DFT results

Within DFT-HSE06, YLuCu2In4 (space group Amm2) is found to have a density of states within about 0.2 eV of the Fermi level of 0.350 states/eV per atom.
Ca2TiGeO6 (space group I4/m) was studied in evGW@r²SCAN, where its calculated smallest direct gap equals 6.204 eV and its median energy of the optical transitions equals 11.34 eV.
Within DFT-r2SCAN, La4CoPdN4 (space group Cmmm) is found to have a density of 7.335 g/cm³, a mean distance to the nearest neighbour of 2.152 Å, a lattice constant a of 5.313 Å, a lattice constant b of 12.48 Å, a lattice constant c of 5.307 Å and a mean distance from the Co site to its 2 nearest neighbours of 1.837 Å.
Within DFT-r2SCAN, MgLaNi4 (space group F-43m) (+1.5% biaxial strain in the (001) plane) is found to have a volume of 14.9 Å³ per atom.
Within PBEsol+DMFT, Zr₄CoGa₃ (space group Pmm2) is found to have a calculated band gap of 0.00 eV.
Within DFT-r2SCAN, beta-Zn2V2O7 (space group C2/m) (-4.5% biaxial strain in the (001) plane, other dimensions held) is found to have a calculated smallest direct gap of 2.323 eV.
Pd₂Pt₆In (space group Imm2) (+2.25% biaxial strain in the (100) plane, other dimensions held) was studied in r²SCAN+SOC, where its density of states within about 0.2 eV of the Fermi level equals 1.013 states/eV per atom.
In the lab, unstrained AlN (P63mc) shows a volume of 10.43 Å³/atom (diffraction). AlN (space group Fm-3m) (-1% uniaxial strain along [110]) was studied in HSE12, where its volume equals 8.1 Å³ per atom.